In experiments on unstrained V2O5 (layered V2O5 (PDF 41-1426), Pmmn), the highest zone-centre phonon is 996 cm⁻¹ (powder, operando Raman spectroscopy). α-vanadium pentoxide (uniaxially strained by +3% along [010]) was studied in DFT (r2SCAN) (remark: without LO-TO splitting), where its top zone-centre optical mode equals 1037 cm-1.
Within DFT (LDA), double perovskite Ba$_{2}$ScSbO$_{6}$ is found to have a cell volume per atom of 13 Å³ per atom.
Within AM05, Cu3TaSe3Te [R3m] is found to have a cell volume per atom of 23 Å³ per atom.
As measured, Ag3Sb (Pmmn) has a = 4.85, b = 5.99, c = 5.24 Å (diffraction, on the paper's own axes). As measured, Ag3Sb (dyscrasite) has a density of 9.74 g/cm³. Ag$_{3}$Sb [No. 59] was studied in DFT (r2SCAN), where its unit-cell parameter a equals 4.885 Å, its unit cell dimension b equals 5.989 Å, its lattice parameter c equals 5.323 Å, its mass density equals 9.498 g cm⁻³, its avg. NN distance r$_{NN}$ equals 2.954 Å and its smallest first-neighbour distance of silver equals 2.939 Å.
HfWSi$_{2}$C$_{4}$ [No. 156] was studied in rev-vdW-DF2, where its cell volume per atom equals 12 Å³ per atom.
Ba$_{2}$AlBiO$_{6}$ [No. 225] was studied in MACE-MPA-0 (machine-learned potential), where its minimum optical phonon frequency ω$_{min}$ at the Γ point (imaginary modes negative) equals 94.51 cm-1.
Within DFT (r2SCAN), HfThCl$_{8}$ [No. 119] (+1% (110) biaxial strain) (remark: without LO-TO splitting) is found to have a top zone-centre optical mode of 346 cm-1.
As measured, PdSn (Pnma) has a volume of 18.74 Å³/atom (diffraction). Within DFT (LDA), PdSn [No. 63] is found to have a cell volume per atom of 18 Å³ per atom.